Computed values

Compound  Space group  System  Method  Result  measured
ThMnCuSi2  P42/mmc  -  DFT-r2SCAN  volume 17.1 Å³/atom  -
Li$_{3}$BiS$_{4}$  #121  -  DFT-HSE06  volume 22.4 Å³/atom  -
BaAu4Ga4  I422  -  DFT-r2SCAN  crystal density 9.79 g/cm3; energy relative to the most stable decomposition products 97 meV per atom; atomization energy per atom 3.37 eV/atom; density of states at the Fermi level 0.26 per eV per atom  -
Cu$_{2}$SnBr$_{6}$  #148  -  r2SCAN+rVV10  crystal density 4.96 g/cm3; energy relative to the most stable decomposition products 16 meV per atom; atomization energy per atom 2.83 eV/atom  -
BeGaAsTe  #1  gap: HSE06, wavelength: 589, thickness: 500  r2SCAN with independent particles and HSE06's gap, at long wavelengths  zero-frequency IPA refractive index n(0) 2.95; long-wavelength birefringence in the independent-particle approximation 0.038  -
PbO2  Pnma  -  DFT-r2SCAN  volume 13.3 Å³/atom  PbO2 (P42/mnm): volume 13.88 Å³/atom (diffraction)
WMo2Si6  C222  -  DFT-r2SCAN  crystal density 7.54 g/cm3; energy relative to the most stable decomposition products 43 meV per atom; atomization energy per atom 5.62 eV/atom; density of states at the Fermi level 0.01 per eV per atom  -
cubic GaN  -  -  AFQMC on cohesion (against r2SCAN)  AFQMC correction to E$_{coh}$ 0.11 eV/atom  -
Sc$_{2}$NiB$_{2}$  #47  -  DFT-PBE  crystal density 4.55 g/cm3; energy relative to the most stable decomposition products 72 meV per atom; atomization energy per atom 5.74 eV/atom; density of states at the Fermi level 0.52 per eV per atom  -
BaEuZn$_{2}$Si$_{2}$  #164  -  DFT-r2SCAN  volume 24.4 Å³/atom  -
Li$_{3}$Tl$_{2}$  #166  -  DFT-r2SCAN  total magnetic moment per atom 0.00 μB per atom  -
calcite-type VBO$_{3}$  #167  -  r2SCAN+U  bulk elastic modulus 204 GPa  -
Bi3Sb  R3m  -  r2SCAN+rVV10  volume 34.3 Å³/atom  -
ThGaSi  #109  no spin  DFT-r2SCAN  formation energy per atom -0.65 eV/atom  -
AgMnO$_{2}$  #12  start: HSE06  DFT (HSE06)  E$_{g}$ (HSE06 starting point for G₀W₀) 2.37 eV  -
Zr$_{3}$O$_{4}$TeS  #99  -  r2SCAN+rVV10  volume 14.8 Å³/atom  -